Computed values

Crystal	Space group	System	Theory	Result	expt.
BaAu2SiSe3S	P1	-	HSE06+SOC	900 K thermoelectric power (TEP) without doping -156 μV K⁻¹	-
BaAg6F12	R-3m	-	r2SCAN	enthalpy of formation -1.73 eV atom⁻¹	-
Na4Al3Ge3O12I	P-43n	-	r2SCAN	root-mean-square displacement of Na along one axis at 298 K 0.139 angstrom; root-mean-square displacement of Al along one axis at 298 K 0.084 angstrom; root-mean-square displacement of Ge along one axis at 298 K 0.082 angstrom; root-mean-square displacement of O along one axis at 298 K 0.111 angstrom; root-mean-square displacement of I along one axis at 298 K 0.176 angstrom	-
Sr3Ga3Ge2SbO14	P321	CB electrons	r2SCAN+SOC	thermoelectric power (TEP) at 600 K with doping of 1e+18 per cubic centimetre -463 μV K⁻¹; thermoelectric power (TEP) at 600 K with doping of 1e+19 per cubic centimetre -268 μV K⁻¹; thermoelectric power (TEP) at 600 K with doping of 1e+20 per cubic centimetre -104 μV K⁻¹	-
HfVP	Pnma	-	r2SCAN	root-mean-square displacement of Hf along one axis at 298 K 0.054 angstrom; root-mean-square displacement of V along one axis at 298 K 0.056 angstrom; root-mean-square displacement of P along one axis at 298 K 0.059 angstrom	-
ordered Zr0.5Ti0.5Sb0.5P0.5	P63mc	-	PBEsol+SOC	resistivity at 300 K with current parallel to a 32 μΩ·cm; c-axis resistivity at 300 K 36 μΩ·cm	-
Ti2Ni2AlSb	I-42d	-	r2SCAN	phonon cutoff frequency 360 cm-1; ⟨ω_ph⟩ 225 cm-1; Debye temperature θ_D from the average phonon frequency 431 K; largest phonon band gap 0 cm-1; zero-point vibrational energy (ZPVE) 41.8 meV atom⁻¹; constant-volume specific heat capacity at 298 K 0.372 kJ/(kg K)	-
CuAl3As2Se2	P-4m2	-	r2SCAN	vibrational Helmholtz free energy at 50 K 39 meV atom⁻¹; vibrational Helmholtz free energy at 100 K 36 meV atom⁻¹; vibrational Helmholtz free energy at 200 K 19 meV atom⁻¹; vibrational Helmholtz free energy at 298 K -7 meV atom⁻¹; vibrational Helmholtz free energy at 600 K -129 meV atom⁻¹; vibrational Helmholtz free energy at 1000 K -350 meV atom⁻¹	-
ScInS3	Cmc21	-	r2SCAN+rVV10 and r2SCAN	electron Fröhlich coupling constant 1.80; polaron binding energy for electrons 75 meV; electron polaron effective mass 2.0 m0; hole polaron coupling constant (Froehlich alpha) 1.32; hole polaron binding energy 57 meV; effective mass of the hole polaron 0.94 m0	-
ordered MoTe1.5Se0.5	P-6m2	300 K	r2SCAN+rVV10	median group velocity of heat-carrying phonons along the direction of lowest thermal conductivity 1.3 km s⁻¹; median lifetime of heat-carrying phonons along the direction of lowest thermal conductivity 140 ps	-
Ga2Ti2O7	P21/c	-	r2SCAN	position of the strongest infrared absorption band 590 cm-1; intensity of the strongest IR band 2638 km/mol; summed IR intensity ΣI_IR 11904 km/mol; maximum polar LO phonon wavenumber 1019 cm-1	-
CaBr2·6H2O	P321	-	r2SCAN and r2SCAN+rVV10	highest linear electro-optical (Pockels) coefficient 1.14 pm/V; max. electro-optic FOM (n³r) 4.71 pm/V; maximum n³r/ε with ε along the applied field 0.87 pm/V	-
Sr3Al2O6	I4/mmm	-	HSE06	high-frequency relative permittivity 3.29; optical refractive index 1.81; birefringence 0.009; sub-bandgap reflectance 0.084; electronic polarizability 14.7 Å³ per formula unit	Sr3Al2O6 (Pa-3): refractive index = 1.728 (powder, at 589 nm, grain immersion)
VMoO5	P4/n	Mo 3d5/2 core level	r2SCAN+U	core-level-to-VBM binding energy difference 231.34 eV	-
BaRh(PO4)2	C2/m	300 K	r2SCAN	median speed of the phonons responsible for heat conduction along the easiest heat-flow direction 2.2 km s⁻¹; median lifetime of phonons carrying heat along the best-conducting direction 1.3 ps	-
Am2Ge2O7	Fd-3m	-	r2SCAN	root-mean-square displacement of Am along one axis at 0 K 0.028 angstrom; root-mean-square displacement of Ge along one axis at 0 K 0.033 angstrom; root-mean-square displacement of O along one axis at 0 K 0.052 angstrom	-